crystal, symmetry, system, theory, remark, result, experiment
K2Mg2AsP, P21/m, 2 + 2 superlattice, rMGGAC, doubtful, hole effective mass (harmonic mean over directions) 0.816 mₑ, -
4H-SiC, P6_3mc, -0.5% biaxial strain in the (10-10) plane, PET-MAD-S 1.6 (machine-learned potential), -, V/N 10 Å^3/atom, unstrained SiC (R3m): volume 10.33 Å³/atom (diffraction)